Calculated properties

| Compound | Space group | System | Theory | Result | experiment |
|---|---|---|---|---|---|
| anatase TiO2 | I41/amd | +1.6% biaxial strain in the (100) plane, other dimensions held | mBJ | direction-averaged hole mass mh (harmonic mean) 2.048 m_e | unstrained TiO2 (anatase, I41/amd): hole mass = 0.8 m_e |
| TmFe2In | Fm-3m | - | GGA-PBEsol | crystal density 10.08 g/cm3; avg. NN distance rNN 2.766 angstrom; cell length a 6.387 angstrom; average distance from the Fe site to its 8 nearest neighbors 2.766 angstrom | - |
| germanium(II) selenide | - | two-dimensional (2D) nanosheet | GGA-PBEsol | E_vac − E_CBM 3.4 eV | - |
| InAlO3 | R3c | +0.5% biaxial strain in the (11-20) plane | GGA-PBEsol | lattice constant c 13.41 angstrom; crystal density 6.130 g/cm3; avg. NN distance rNN 1.937 angstrom; smallest first-neighbour distance of oxygen 1.891 angstrom; d_max from O to its first coordination shell 2.289 angstrom; lattice strain Δd/d0 of the (112̄0) planes -0.331 % | - |
| monoclinic BaBiO3 | C2/m | +1% uniaxial strain along [010] | r²SCAN | atomic volume 17 A^3/atom | unstrained BaBiO3 (C2/m): volume = 16.35 Å³/atom (diffraction) |
| ordered Si₂.₅Ge₀.₅N₄ | No. 9 | +2% biaxial strain in the (001) plane | CHGNet 0.3.0 (machine-learned potential) | strain energy 8.550 meV atom⁻¹; ⟨σ∥⟩ (tension positive) 6.159 GPa | - |
| SrVSb₂ | No. 139 | +0.5% biaxial strain in the (110) plane | GGA-PBEsol | cell length a 4.190 angstrom; lattice constant c 23.81 angstrom; crystal density 6.071 g/cm3; avg. NN distance rNN 2.921 angstrom; smallest first-neighbour distance of antimony 2.717 angstrom; d_max from Sb to its first coordination shell 2.976 angstrom | - |
| zinc-blende boron monophosphide | No. 216 | -4.5% biaxial strain in the (111) plane | GW (G0W0 from PBE) | calculated minimum direct band gap 3.405 eV | BP (F-43m): smallest direct gap = 4.25 eV (film, photo- and electroreflectance) |
| ordered W₀.₅Mo₀.₅O₂ | No. 65 | - | LDA | DOS near EF (about ±0.2 eV) 0.310 states/eV per atom | - |
| Cu3CoN | R3m | - | LDA | magnetization M 0.0 Bohr magnetons per atom | - |
| Ni2Ge | P63/mmc | - | GGA-PBE | DOS near EF (about ±0.2 eV) 0.638 states/eV per atom | - |
| Al8As7Sb | Pm | - | LDA | electron band mass 0.14 m_e | - |